{"compound": "VHfTa2Si2", "space_group": "Amm2", "system": "at 6 GPa", "method": "LAK", "calculated band gap Eg [eV]": 0.00}
{"compound": "Ga3AlAs4", "space_group": "Cm", "method": "HSE06@PBE", "calculated band gap Eg [eV]": 1.54, "measured": "Ga0.75Al0.25As (alloy, F-43m): band gap = 1.81 eV (film, 300 K, direct, reflectivity)"}
{"compound": "MgSnO2", "space_group": "Pmn21", "method": "r2SCAN+rVV10", "calculated band gap Eg [eV]": 1.19}
{"compound": "Cd2SeSO8", "space_group": "Amm2", "system": "on the lattice of Cu2SeSO8", "method": "PBE+U", "calculated band gap Eg [eV]": 2.75}
{"compound": "Li2NiMn3O8", "space_group": "R-3m", "method": "HSE06", "remark": "not the ground state", "calculated band gap Eg [eV]": 2.11}
{"compound": "PbZnS2", "space_group": "P3m1", "method": "GLLB-SC", "calculated band gap Eg [eV]": 1.74}
{"compound": "Ta2MoGa", "space_group": "Fm-3m", "system": "on the lattice of Ta2MoLi", "method": "r2SCAN", "calculated band gap Eg [eV]": 0.00}
{"compound": "Sn3TiS4Se4", "space_group": "P3m1", "method": "PBE", "calculated band gap Eg [eV]": 0.29}
{"compound": "cubic Ag2O", "space_group": "Pn-3m", "method": "HSE06+D3(BJ)", "calculated band gap Eg [eV]": 1.12, "measured": "band gap = 1.46 eV"}
{"compound": "ZrSiTe", "space_group": "P4/nmm", "method": "LDA (VWN)", "calculated band gap Eg [eV]": 0.00}
{"compound": "Mo2SeTe3", "system": "isolated sheet", "method": "HSE06", "calculated band gap Eg [eV]": 1.64}
{"compound": "WSSe", "system": "sheet, +1% biaxial strain in its plane", "method": "PBE", "calculated band gap Eg [eV]": 1.52}
{"compound": "NiZnInAs", "space_group": "P3m1", "system": "on the lattice of NiZnInSb", "method": "r2SCAN", "calculated band gap Eg [eV]": 0.00}
{"compound": "Sc3AlN4", "space_group": "P4/mmm", "system": "+2.4% uniaxial strain along [110]", "method": "r2SCAN", "calculated band gap Eg [eV]": 0.45}
{"compound": "HfSSe", "system": "sheet, -1.6% uniaxial strain along a shortest lattice vector", "method": "HSE06", "calculated band gap Eg [eV]": 1.21}
{"compound": "SnGe2O6", "space_group": "C222", "system": "on the lattice of TiGe2O6", "method": "PBE0", "calculated band gap Eg [eV]": 5.30}
{"compound": "RuCuAl", "space_group": "F-43m", "system": "+3% biaxial strain in the (111) plane", "method": "r2SCAN", "calculated band gap Eg [eV]": 0.00}
{"compound": "MgSiO3", "space_group": "R3c", "method": "HSE06", "calculated band gap Eg [eV]": 7.41, "measured": "MgSiO3 (enstatite, Pbca): band gap = 8.8 eV (300 K, normal-incidence specular reflectance)"}
{"compound": "rutile GeO2", "space_group": "P42/mnm", "system": "+2% biaxial strain in the (001) plane, other dimensions held", "method": "PBEsol", "calculated band gap Eg [eV]": 0.85, "measured": "unstrained GeO2 (rutile, P42/mnm): band gap = 4.6 eV (single crystal, spectroscopic ellipsometry)"}
{"compound": "beta-V2N", "space_group": "P-31m", "method": "PBE", "calculated band gap Eg [eV]": 0.00}
{"compound": "MgZn2Te3", "space_group": "Imm2", "system": "+3% biaxial strain in the (001) plane", "method": "PBEsol", "calculated band gap Eg [eV]": 1.29}
{"compound": "Cd3S2Te", "space_group": "P3m1", "method": "HSE06", "calculated band gap Eg [eV]": 0.69}
{"compound": "Ba2ZrTiO6", "space_group": "P4/mmm", "system": "at 4 GPa", "method": "PBEsol", "calculated band gap Eg [eV]": 1.89, "measured": "Ba2ZrTiO6 (alloy, Pm-3m) at ambient pressure: band gap = 3.3 eV (diffuse reflectance)"}
{"compound": "cubic RuO4", "system": "at 2 GPa", "method": "HSE06@PBE", "calculated band gap Eg [eV]": 3.57}